Calculated properties

ordered ZnSe0.125Te0.875 in P3m1, (10-10) plane strained biaxially by -2%
functional: Stillinger-Weber (force field)
V/N: 27.1 Å³/atom

SrMgCuSi2 (strontium magnesium copper silicide) in I-4m2
functional: PET-OMat-S (machine-learned potential)
arithmetic mean of the Voigt and Reuss shear moduli: 45.92 GPa
VRH-averaged elastic modulus E: 111.1 GPa
elastic constant C11: 114.4 GPa
elastic constant C12: 34.00 GPa
elastic constant C13: 36.93 GPa
elastic constant C33: 132.0 GPa

CaMgO6ScW in Cm
functional: PBEsol
remark: without LO-TO splitting
maximum zone-center phonon frequency (no LO-TO splitting): 780 cm^-1

I3SbZn3 in Pm
functional: r2SCAN
a-axis lattice constant: 7.212 Å
unit cell dimension b: 4.404 Å
c-axis lattice parameter: 7.559 Å
mass per unit volume: 4.832 g/cc
mean nearest-neighbor separation: 2.633 Å
conventional unit cell angle β: 90.21 degrees

AsCuS in P-3m1, (10-10) plane strained biaxially by -2.4%
functional: HSE06
lowest zone-center optical phonon frequency (negative if imaginary): 50.14 cm^-1

Zr-Cu-Ni-Ga compound ZrCu3NiGa in R3m
functional: HSE06
remark: doubtful: the cell and its end members may not have kept one structure
energy relative to the composition-weighted average of ZrNi4Ga and ZrCu4Ga in their F-43m forms: -61.70 meV atom⁻¹

LaSc2Ga3 in P4/mmm
functional: PET-OMAD-S (machine-learned potential)
bulk elastic modulus: 71 GPa

AlGaSe5 in I-4, at 1 GPa
functional: HSE06
theoretical electronic band gap: 2.38 eV

GeMgN4Y2 in I-42m
functional: PBEsol
V/N: 14.9 Å³/atom

AlN (aluminium nitride) in P42/mnm
functional: HSE06
theoretical direct gap E_g,dir: 5.252 eV
experiment: AlN (F-43m): smallest direct gap 5.93 eV (film, spectroscopic ellipsometry)

ordered Nb0.5Ta1.5Ru in Amm2
functional: r2SCAN
DOS near E_F (about ±0.4 eV): 0.722 states/eV per atom
highest Γ-point phonon frequency of the simulation cell: 249.3 cm^-1

Hg4SeTe5Zn2 in Cm
functional: r²SCAN+D4+SOC
remark: doubtful: it includes the strain energy of another functional's geometry
ΔH_f: -0.32 eV per atom